First-principles data

BeSnBi2 [P3m1] was studied in r2SCAN+rVV10, where its volume equals 28.6 Å³/atom. CuBa2Se3 [P4/nmm] was studied in hybrid DFT (HSE06), where its volume equals 29.4 Å³/atom. As measured, BiLiO2 (Ibam) has a volume of 14.51 Å³/atom (diffraction). Within optB86b-vdW, BiLiO2 [Cc] is found to have a volume of 14.7 Å³/atom. Zn2MgTe3 [P31] was studied in r2SCAN+rVV10, where its volume equals 29.9 Å³/atom. Fe3Bi5O12 [P1] was studied in r2SCAN+rVV10, where its volume equals 15.0 Å³/atom. Sc2WN4 [Cm] was studied in DFT (r2SCAN), where its volume equals 13.5 Å³/atom. Within r2SCAN+rVV10, CuPdVP2 [P21/m] is found to have a volume of 13.6 Å³/atom. Within DFT (r2SCAN), U2IrZn3 [Cmcm] is found to have a volume of 19.3 Å³/atom. Within r2SCAN+rVV10, InBi2O2SeSCl [I4mm] is found to have a volume of 19.8 Å³/atom. Bi3Y2Ca3 [P63/mcm] was studied in r2SCAN+rVV10, where its volume equals 30.7 Å³/atom. Within DFT (r2SCAN), Nb3N4 [C2/m] is found to have a volume of 11.7 Å³/atom. Within DFT (r2SCAN), V4MnCo3 [Im-3m] is found to have a volume of 12.0 Å³/atom. Within r2SCAN+rVV10, Bi3Ag3NiSc [P3m1] is found to have a volume of 24.8 Å³/atom. ZnIr3U2 [P63/mmc] was studied in DFT (r2SCAN), where its volume equals 17.4 Å³/atom. RhMn2Ti [P4mm] was studied in DFT (r2SCAN), where its volume equals 14.6 Å³/atom. Fe6MoTi2 [R-3m] was studied in DFT (r2SCAN), where its volume equals 13.2 Å³/atom. Within DFT (r2SCAN), Gd2MoO5 [P21/c] is found to have a volume of 14.4 Å³/atom. Hf3ScN4 [Pm-3m] was studied in DFT (r2SCAN), where its volume equals 11.5 Å³/atom. Within r2SCAN+U, Hf2NiO5 [P-1] is found to have a volume of 11.6 Å³/atom. Within DFT (r2SCAN), SrCu2Sn2Bi4 [Cmmm] is found to have a volume of 27.6 Å³/atom. Cu5Si3 [I4/mmm] was studied in DFT (r2SCAN), where its volume equals 12.1 Å³/atom. Within r2SCAN+rVV10, SbAsSe4 [P1] is found to have a volume of 26.1 Å³/atom. FeZrSi [P-62m] was studied in DFT (r2SCAN), where its volume equals 15.3 Å³/atom. Within r2SCAN+rVV10, TaGaCo2S6 [R-3m] is found to have a volume of 16.7 Å³/atom.